Simulation summary

Crystal; Symmetry; System; experimental value; Functional; Remark; Result
scandium gallium telluride (Sc₅GaTe₄); I4/m, No. 87; at 0.5 GPa; -; HSE06; -; calculated band gap 0.00 eV
Ag-Cu-In compound AgCu₂In₄; R3̄m, No. 166; -; -; r²SCAN; -; "density 7.943 g/cm³; mean distance to the nearest neighbour 2.674 Å; lattice constant a 4.324 Å; lattice constant c 26.90 Å; mean distance from the In site to its first shell of neighbours 2.773 Å"
ramsdellite TiO2; Pnma; +2% biaxial strain in the (100) plane, other dimensions held; unstrained TiO2 (anatase, I41/amd): band gap = 3.3 eV; r²SCAN; -; calculated band gap 2.85 eV
Fe-Co-Sn compound Fe₄CoSn₄; I4/m, No. 87; -; -; r²SCAN; -; "density of states within about 0.2 eV of the Fermi level 0.640 states/eV per atom; spin polarisation near the Fermi level -46.63 %; largest spin moment on one atom 2.682 μB"
CoP₂O₆; P3̄1m, No. 162; on the lattice of CoAs2O6; -; r²SCAN; -; "shear modulus (Hill average) 72.47 GPa; Young's modulus (Hill average) 175.9 GPa; elastic constant C11 298.9 GPa; elastic constant C12 91.70 GPa; elastic constant C13 10.77 GPa; elastic constant C33 165.4 GPa"
CuSiO3; R3c; -; -; LDA+U; -; net moment 0.20 μB per atom
bismuth ruthenium iron oxide (Bi₂RuFeO₆); P4/mmm, No. 123; -; -; HSE06; -; calculated band gap 0.00 eV
C2CuN2Se2; C2/m; at 1 GPa; -; LDA; doubtful; "density of states within about 0.2 eV of the Fermi level 0.323 states/eV per atom; largest spin moment on one atom 0.000 μB"
Sb₂AgTe₄; P3m1, No. 156; -; -; MACE-MPA-0 (machine-learned potential); doubtful: it includes the strain energy of another functional's geometry; energy of formation 0.02 eV per atom
rock salt GaP; -; -; GaP (F-43m): volume = 20.24 Å³/atom (diffraction); TPSS; -; volume 16.9 Å³ per atom
barium calcium lanthanum nitride (Ba₃CaLa₂N₄); Pm, No. 6; at 4.5 GPa; -; PET-OMAD-S (machine-learned potential); -; volume 22.6 Å³ per atom
Li₂HgSiS₂Se₂; Fmm2, No. 42; -; -; PBEsol; -; bulk modulus 40 GPa
MnP-type PdSi; -; -; formation enthalpy = -54 kJ/mol, or -0.28 eV/atom; r²SCAN; -; energy of formation -0.52 eV per atom
CSi₇; P4̄m2, No. 115; -; -; r²SCAN; -; "density 2.495 g/cm³; mean distance to the nearest neighbour 2.217 Å; lattice constant a 3.649 Å; lattice constant c 10.43 Å; mean distance from the C site to its 4 nearest neighbours 2.075 Å"
trigonal Se; -; +4.5% shear strain between [11-20] and [0001]; -; PBEsol; -; mean electron mass 0.29 electron masses
lanthanum gold gallium oxide (LaAu₂GaO₄); C2/m, No. 12; -; -; HSE06; -; energy of formation -1.63 eV per atom
Au₃SbO₆; Cmmm, No. 65; -; -; r²SCAN; -; density of states within about 0.2 eV of the Fermi level 0.340 states/eV per atom
V9Mo4; R-3m; -; -; PET-OMat-S (machine-learned potential); -; "elastic constant C44 56.96 GPa; Poisson's ratio (Hill average) 0.358; longitudinal speed of sound in a polycrystal 6.119 km/s; transverse speed of sound in a polycrystal 2.879 km/s; elastic Debye temperature 397.2 K"
CuMoO4-III; P-1; -; -; mBEEF; -; calculated band gap 0.79 eV
Ga₄Sb₃N; Pm3̄m, No. 221; -; -; BEEF-vdW; -; bulk modulus 53 GPa
Rb₂GeBr₂I₂; I4/mmm, No. 139; -; -; LDA; -; energy of formation -1.44 eV per atom
lanthanum yttrium phosphide (LaYP₂); R3̄m, No. 166; -; -; r²SCAN; -; "lattice constant a 4.154 Å; lattice constant c 20.34 Å; density 4.749 g/cm³; mean distance to the nearest neighbour 2.911 Å"
C6H12Bi2O8; P-1; -; -; rVV10; -; volume 11.6 Å³ per atom
TlRhSe2; R-3m; on the lattice of KRhSe2; -; PET-OMat-S (machine-learned potential); -; bulk modulus 43 GPa